Computed values

gallium oxide (No. 148), external pressure of 3 GPa
functional: r2SCAN meta-GGA
remark: without LO-TO splitting
top optical phonon: 706 cm-1
experiment: Ga2O3 (beta, monoclinic, C2/m) at ambient pressure: highest zone-centre phonon = 767.3 cm⁻¹ (293 K, polarized micro-Raman)

Cs<sub>2</sub>Pb<sub>2</sub>Br<sub>3</sub>Cl<sub>3</sub> (No. 8)
functional: r2SCAN meta-GGA
computed band gap: 3.4 eV
experiment: CsPbBr1.5Cl1.5 (alloy, Pnma): band gap = 2.6 eV (diffuse reflectance)